First-principles data

Formula	Space group	experiment	Functional	Formation energy [eV/atom]
γ''-Ni3Nb	-	Ni3Nb (δ): formation enthalpy = -130 kJ/mol, or -0.33 eV/atom	DFT (PBE)	-0.31
C5H4O2S2	P-1, triclinic	-	r2SCAN+D4	-0.24
D019 MoCo3	P63/mmc	formation enthalpy = -21.2 kJ/mol (298 K, solid-electrolyte emf data)	DFT (r2SCAN)	0.10
PrLiSb2	P4/nmm, tetragonal	-	r2SCAN+rVV10	-1.01
MgCa2TeO6	C2/m, monoclinic	-	DFT (r2SCAN)	-2.53
NiMgGe	P4/nmm, tetragonal	-	r2SCAN+rVV10	-0.34
CsCoO2	Cmce	-	r2SCAN+rVV10	-1.49
U4MnN5	Immm, orthorhombic	-	DFT (r2SCAN)	-1.41
Zn3CdSr2	Imm2, orthorhombic	-	DFT (r2SCAN)	-0.26
AgNaP2S6	C2, monoclinic	-	hybrid DFT (HSE06)	-0.44
LuBiO3	Pnma	-	DFT (r2SCAN)	-2.54
CrBaCsF6	P3m1, trigonal	-	r2SCAN+U	-3.48
Ag2S	P42_12, tetragonal	Ag2S (P21/c): formation enthalpy = -32.6 kJ/mol	r2SCAN+D4	-0.10
CsAuF4	Immm	-	hybrid DFT (HSE06)	-1.83
Ag2TeI4	P4_2/mnm, tetragonal	-	DFT (r2SCAN)	-0.18
RuSrH3	Pm-3m, cubic	-	DFT (r2SCAN)	-0.43
Cr3Na4O6	R-3m, rhombohedral	-	DFT (r2SCAN)	-2.07
VN3S2Cl2	P-1	-	r2SCAN+rVV10	-0.40
Pu2MgRu	P4/mmm	-	DFT (PBE)	-0.03
trigonal NbLiO3	-	formation enthalpy = -1342 kJ/mol, or -2.782 eV/atom (rhombohedral, powder, 298 K, oxide melt solution calorimetry with thermochemical cycle)	DFT (r2SCAN)	-2.80
MnC2O4	P2_1/c, monoclinic	-	r2SCAN+U+rVV10	-1.52
CaCu5-type Co5Y	-	-	DFT (r2SCAN)	-0.07
V2CH	P3m1, trigonal	-	DFT (r2SCAN)	-0.53
BaVHO2	Cmcm	-	r2SCAN+U+rVV10	-2.14